1T-MoTe2 (P-3m1); rVV10; formation energy: -0.01 eV per atom [expt.: MoTe2 (P21/m): formation enthalpy = -84 kJ/mol (powder, 298.15 K, quoted from O'Hare and Hope)]
CdZn3SeTe3 (Pmm2, no. 25), fixed MgZn3SeTe3 cell; HSE06 hybrid DFT; computed electronic band gap: 1.96 eV
GeSbTe3 (R3m, no. 160), uniaxially strained by -0.8% along [1-100]; optB88-vdW; atomic volume: 31.1 Å^3/atom
BaMg2AgIn (I4mm, no. 107); DFT (PBEsol); electronic density of states near the Fermi level (within about 0.2 eV): 0.779 states/eV per atom; VRH shear modulus G: 11.85 GPa; aggregate Young's modulus Y (VRH): 32.26 GPa; second-order elastic constant C11: 44.12 GPa; second-order elastic constant C12: 33.83 GPa; second-order elastic constant C13: 35.47 GPa
Al4N3As (R-3m, no. 166); DFT-LDA (remark: doubtful: it includes the strain energy of another functional's geometry); formation energy: -0.98 eV per atom
GeZrSnO6 (Cm, no. 8); DFT-LDA; computed electronic band gap: 1.98 eV
InBN2 (P-4m2, no. 115); DFT (PBEsol) (remark: doubtful); total (electronic + ionic) dielectric constant: 17.6
L12 trinickel silicide; BEEF-vdW; atomic volume: 10.9 Å^3/atom
Fe6CoNi2Si3 (Imm2, no. 44); DFT (PBEsol); atomic volume: 10.7 Å^3/atom
AlN (aluminum nitride) (Fm-3m, no. 225), -1.2% equibiaxial strain in (001); r2SCAN meta-GGA; total energy per atom referenced to zero strain: 4.174 meV per atom; mean in-plane normal stress in the tension-positive convention: -6.729 GPa
SrCa3S4 (P4/mmm); DFT (PBEsol); formation energy: -2.20 eV per atom
Ag3AuSe2 (R-3m); DFT (PBEsol); me*: 0.45 m_0